DFT results

With DFT (r2SCAN), we obtain for cubic ZrSb (P2₁3) a volume of 22.8 Å³/atom.
With r2SCAN+rVV10, we obtain for Cr2CCl2 (P63/mmc) a volume of 14.8 Å³/atom.
Calculations on monoclinic Li₂HgCr₂O₈ (C2/m) with DFT (r2SCAN) yield a volume of 12.3 Å³/atom.
With r2SCAN+rVV10, we obtain for cubic Mn₃Rh₄As (Im3̄m) a volume of 13.8 Å³/atom.
With DFT (PBE), we obtain for orthorhombic ruthenium tetraphosphide (RuP₄) (C222₁) a volume of 15.7 Å³/atom. Experimentally, RuP4 (P-1) has a volume of 15.44 Å³/atom (diffraction).
Calculations on ThFeP2 (Cccm) (no spin) with DFT (r2SCAN) yield a volume of 17.8 Å³/atom.
Calculations on ZrCo2B (R-3m) with DFT (PBE) yield a volume of 12.3 Å³/atom.
With DFT (r2SCAN), we obtain for hexagonal TaNiP (P6̄2m) a volume of 12.8 Å³/atom.
With DFT (r2SCAN), we obtain for cubic K₂LiAlH₆ a volume of 11.8 Å³/atom.
Calculations on rhombohedral Co₃PtO₆ (R3) with r2SCAN+U yield a volume of 9.9 Å³/atom.
Calculations on triclinic NiMn₂SbO₆ (P1) with r2SCAN+rVV10 yield a volume of 10.7 Å³/atom.
Calculations on monoclinic AcThPSe₃ (P2₁/m) with r2SCAN+rVV10 yield a volume of 25.7 Å³/atom.
With rev-vdW-DF2, we obtain for tetragonal cesium selenide (Cs₂Se) (P4/mmm) a volume of 49.2 Å³/atom.
Calculations on monoclinic U₂BN (P2₁/m) with DFT (r2SCAN) yield a volume of 14.2 Å³/atom.
With r2SCAN+D4, we obtain for orthorhombic Ag2SO4 (Fddd) a volume of 13.5 Å³/atom. Experimentally, it has a volume of 13.40 Å³/atom (diffraction).
With DFT (r2SCAN), we obtain for orthorhombic cesium oxide (Cs₂O) (Pnnm) a volume of 32.8 Å³/atom. Experiment gives Cs2O (R-3m) a volume of 33.10 Å³/atom (diffraction).
Calculations on LiSi2N3 (Cc) with DFT (PBE) yield a volume of 9.7 Å³/atom.
With hybrid DFT (HSE06), we obtain for Ba12Ho7AlO24 (P2) a volume of 17.7 Å³/atom.
Calculations on rhombohedral LiTl(CO₃)₂ (R3̄) with DFT (r2SCAN) yield a volume of 10.4 Å³/atom.
With r2SCAN+U+rVV10, we obtain for cubic Ag₂MnCl₄ (Fd3̄m) a volume of 23.4 Å³/atom.
Calculations on WSe6ICl6 (P-1) with r2SCAN+rVV10 yield a volume of 27.6 Å³/atom.
With DFT (r2SCAN), we obtain for KCuMnSe2 (I-4m2) a volume of 22.9 Å³/atom.
With r2SCAN+rVV10, we obtain for SmSbTe (P4/nmm) a volume of 29.1 Å³/atom.
Calculations on trigonal Rb₂GeTeO₆ (P3̄1c) with r2SCAN+rVV10 yield a volume of 15.2 Å³/atom.
Calculations on SbO2H5Cl6 (C2/c) with r2SCAN+D4 yield a volume of 17.4 Å³/atom.
Calculations on monoclinic PdCrCl₆ (C2) with r2SCAN+U yield a volume of 24.2 Å³/atom.
Calculations on triclinic Rb₅Fe₃Cl₁₂ (P1) with r2SCAN+U+rVV10 yield a volume of 29.4 Å³/atom.
Calculations on hexagonal Mg₂Co₃Cu (P6₃/mmc) with DFT (PBE) yield a volume of 13.6 Å³/atom.
With DFT (r2SCAN), we obtain for EuSbO4 (P2/c) a volume of 13.2 Å³/atom.
With hybrid DFT (HSE06), we obtain for tetragonal Cs₂CuO₂ (I4/mmm) a volume of 26.9 Å³/atom. When it is measured, the volume is 23.03 Å³/atom (diffraction).
With r2SCAN+rVV10, we obtain for orthorhombic LiAg₃S₂ (Ibam) a volume of 20.8 Å³/atom.
Calculations on tetragonal Ba₄Zr₃S₁₀ (I4/mmm) with r2SCAN+rVV10 yield a volume of 26.2 Å³/atom.